{"compound": "monoclinic TaOBr2I", "space_group": "C2/m, No. 12", "method": "MACE-MPA-0+D3(BJ) (machine-learned potential)", "formation enthalpy [eV/atom]": -1.63}
{"compound": "SiP2", "space_group": "Pa-3", "system": "on the lattice of GeP2", "method": "SevenNet-0 (machine-learned potential)", "Hill shear modulus [GPa]": 31.91, "E_Hill [GPa]": 79.99, "elastic stiffness c11 [GPa]": 88.33, "elastic stiffness c12 [GPa]": 36.94, "elastic stiffness c44 [GPa]": 36.88, "polycrystalline Poisson's ratio ν (Hill average)": 0.253}
{"compound": "rhombohedral KIF6", "space_group": "R-3m, No. 166", "method": "HSE06", "computed lowest direct bandgap [eV]": 5.142, "mh* (harmonic average over directions) [m_0]": 3.771, "median optical transition energy E_med [eV]": 9.445}
{"compound": "orthorhombic GaB3N4", "space_group": "Imm2, No. 44", "method": "r²SCAN+D3(BJ)", "lattice parameter along the a axis [Å]": 2.645, "unit-cell edge length b [Å]": 13.30, "lattice parameter c [Å]": 4.741, "mass per unit volume [g/cm3]": 3.149, "⟨dNN⟩ [Å]": 1.501, "smallest first-neighbour distance of boron [Å]": 1.350}
{"compound": "tetragonal Ir2CoAl4", "space_group": "P4/mmm, No. 123", "method": "PBEsol", "total magnetic moment per atom [Bohr magnetons per atom]": 0.06}
{"compound": "orthorhombic Ag9Cu", "space_group": "Pmmm, No. 47", "method": "EAM (force field)", "remark": "doubtful: it relaxed to a cell whose proportions differ from the given one's by over 8%", "bulk modulus B0 [GPa]": 109}
{"compound": "monoclinic Na2LaSbTe3S", "space_group": "Pm, No. 6", "method": "r2SCAN", "formation enthalpy [eV/atom]": -1.18}
{"compound": "orthorhombic Cl", "space_group": "Cmce, No. 64", "system": "3 GPa", "method": "PET-OMAD-S+D3(BJ) (machine-learned potential)", "remark": "without LO-TO splitting", "top zone-centre optical mode [cm-1]": 461, "measured": "Cl (Cmce) at ambient pressure: highest zone-centre phonon = 540 cm⁻¹ (15 K, Raman spectroscopy)"}
{"compound": "cubic SnTe2", "space_group": "Pa-3, No. 205", "system": "+3% isotropic strain within the (111) plane", "method": "AM05", "cell volume per atom [Å3/atom]": 35.5}
{"compound": "tetragonal ordered Cs0.5Rb0.5CaP", "space_group": "P4mm, No. 99", "method": "WC", "computed energy gap [eV]": 1.45}
{"compound": "rhombohedral ordered RbPbAs0.5P0.5", "space_group": "R3m, No. 160", "system": "lattice fixed to that of Cs2Pb2AsP", "method": "r²SCAN+rVV10", "electron band mass [m_0]": 0.33}
{"compound": "HfSnPt2S8", "space_group": "P2/m", "method": "r²SCAN+rVV10", "mass per unit volume [g/cm3]": 6.249, "⟨dNN⟩ [Å]": 2.467, "lattice parameter along the a axis [Å]": 6.237, "unit-cell edge length b [Å]": 3.588, "lattice parameter c [Å]": 11.21, "cell angle beta (conventional cell) [deg]": 90.62}
{"compound": "tetragonal W3FeCo4", "space_group": "I4/mmm, No. 139", "method": "PBEsol+DMFT", "computed energy gap [eV]": 0.00}
{"compound": "tetragonal KSrAs", "space_group": "P4/nmm, No. 129", "system": "lattice fixed to that of KSrSb", "method": "HSE06", "absorption edge at α = 10 μm⁻¹ [eV]": 2.267, "reflectance (589 nm) [%]": 23.65, "589 nm refractive index": 2.855, "optical constant k at λ = 589 nm": 0.310, "193 nm refractive index": 0.723, "optical constant k at λ = 193 nm": 0.978}
{"compound": "tetragonal HfAuMn", "space_group": "I4mm, No. 107", "system": "lattice fixed to that of HfPdMn", "method": "r2SCAN", "bulk modulus B0 [GPa]": 160}
{"compound": "Sc2Au2Cd3", "space_group": "R-3m", "system": "-3.6% biaxial strain in the (0001) plane", "method": "r2SCAN", "mean density of states in a window of roughly ±0.2 eV centred on EF [states/eV per atom]": 0.462, "ΔE vs. the undeformed cell [meV/atom]": 34.02, "average in-plane stress (σxx + σyy)/2 (tensile > 0) [GPa]": -7.205}
{"compound": "orthorhombic Zr2TiCo3Cu6", "space_group": "Fmmm, No. 69", "method": "HSE06", "cell volume per atom [Å3/atom]": 13.0}
{"compound": "orthorhombic Lu2ScNbO7", "space_group": "Cmcm, No. 63", "method": "HSE06", "computed energy gap [eV]": 4.25}
{"compound": "TiMo4Cu", "space_group": "F-43m", "method": "r2SCAN", "remark": "without LO-TO splitting", "top zone-centre optical mode [cm-1]": 327}
{"compound": "orthorhombic CuNi", "space_group": "Pmma, No. 51", "method": "PBEsol", "formation enthalpy [eV/atom]": 0.06}
{"compound": "NaLaZr2O6", "space_group": "R3", "method": "r2SCAN", "formation enthalpy [eV/atom]": -3.51}
{"compound": "cubic LiScRhSb", "space_group": "F-43m, No. 216", "method": "r²SCAN+SOC", "electron band mass [m_0]": 0.49}
{"compound": "GaBP2", "space_group": "R3m", "method": "PBEsol", "elastic stiffness c33 [GPa]": 281.6, "elastic stiffness c44 [GPa]": 67.95, "polycrystalline Poisson's ratio ν (Hill average)": 0.218, "Vickers hardness predicted by an empirical model [GPa]": 11.72, "polycrystalline longitudinal elastic wave velocity vl [km/s]": 7.535, "transverse elastic wave velocity in the polycrystal [km/s]": 4.527}
{"compound": "TlIn4I5", "space_group": "R-3m", "method": "PBEsol", "cell volume per atom [Å3/atom]": 39.7}